Simulation summary

Ba2AuO2F (space group R-3m, rhombohedral), at the lattice parameters of Ba2AgO2F
functional: mBJ
calculated direct gap Eg,dir: 3.678 eV

ordered Sc0.8Al0.2N (space group Immm, orthorhombic)
functional: LDA
heat of formation: -2.12 eV/atom

BePbZn2S4 (space group I-42m, tetragonal)
functional: PBEsol
cell volume per atom: 20.3 Å³/atom

InGaAlP3 (space group P63mc, hexagonal)
functional: r2SCAN
cell volume per atom: 22.1 Å³/atom

V4CN3 (space group P2/m, monoclinic)
functional: PBEsol
electron-phonon resistivity at 300 K: 26.7 uOhm cm

rock-salt ScS, -1.5% axial strain in the [001] direction
functional: PET-MAD-S 1.6 (machine-learned potential)
frequency of the lowest Γ-point optical mode (negative values denote imaginary frequencies): 319.0 cm^-1

TiAl3 (space group Fmmm, orthorhombic)
functional: HSEsol
cell volume per atom: 15.4 Å³/atom

LaNiCuGa (space group R3m, rhombohedral), -3% axial strain in the [1-100] direction
functional: PBEsol
cell volume per atom: 18.1 Å³/atom

Y6ZnHg3In2 (space group I4mm, tetragonal)
functional: PET-OMat-S (machine-learned potential)
cell volume per atom: 25.7 Å³/atom

Mg2Ge2PAs3 (space group C2, monoclinic)
functional: MACE-MPA-0+D3(BJ) (machine-learned potential)
heat of formation: -0.24 eV/atom

CdAlAsSe (space group R3m, rhombohedral), at the lattice parameters of ZnAlAsSe
functional: evGW@r2SCAN
calculated bandgap energy: 3.07 eV

ScCuSe2 (space group C2/m)
functional: PBEsol
heat of formation: -1.13 eV/atom

TiSiC2 (space group Cm, monoclinic)
functional: r2SCAN
cell volume per atom: 11.7 Å³/atom

SrCaBi2O6 (space group R3, rhombohedral), -2.25% (10-10) biaxial strain, out-of-plane dimension fixed
functional: revPBE0
calculated direct gap Eg,dir: 4.510 eV
strain energy: 9.238 meV/atom
average in-plane normal stress (+ tensile, − compressive): -4.502 GPa

YHfAl (space group P4/nmm, tetragonal)
functional: MACE-MPA-0 (machine-learned potential)
cell volume per atom: 24.3 Å³/atom

Rb2LiScF6 (space group Fm-3m), on the lattice of Rb2LiGaF6
functional: PBEsol
frequency of the lowest Γ-point optical mode (negative values denote imaginary frequencies): 106.4 cm^-1
direction-averaged optical dielectric constant: 2.399
long-wavelength refractive index n∞ averaged over polarisation directions: 1.549
optical birefringence (extraordinary minus ordinary): 0.000

Na2YBiO4 (space group P2/m, monoclinic)
functional: evGW0@PBEsol
calculated direct gap Eg,dir: 3.670 eV

MgSnZn2Te4 (space group C2/m, monoclinic), at the lattice parameters of CdSnZn2Te4
functional: PBEsol
frequency of the lowest Γ-point optical mode (negative values denote imaginary frequencies): 52.92 cm^-1

LaYRu2Co2B4 (space group C222), +0.75% uniaxial strain along [100]
functional: r2SCAN
frequency of the lowest Γ-point optical mode (negative values denote imaginary frequencies): 108.8 cm^-1

Ba2LaTaO6 (space group R-3, rhombohedral)
functional: vdW-DF2
calculated bandgap energy: 3.66 eV

BeTe (space group Fm-3m, cubic)
functional: HSE06
calculated bandgap energy: 0.00 eV
observed: BeTe (zincblende, F-43m): band gap = 2.7 eV

LiCaP (space group P-62m, hexagonal)
functional: PBEsol
cell volume per atom: 18.9 Å³/atom

Ag2Cu (space group I4/mmm, tetragonal)
functional: TM
cell volume per atom: 15.0 Å³/atom

Rb4AuBr3 (space group Cmmm, orthorhombic)
functional: GAM
frequency of the lowest Γ-point optical mode (negative values denote imaginary frequencies): 26.28 cm^-1
direction-averaged optical dielectric constant: 2.728
long-wavelength refractive index n∞ averaged over polarisation directions: 1.652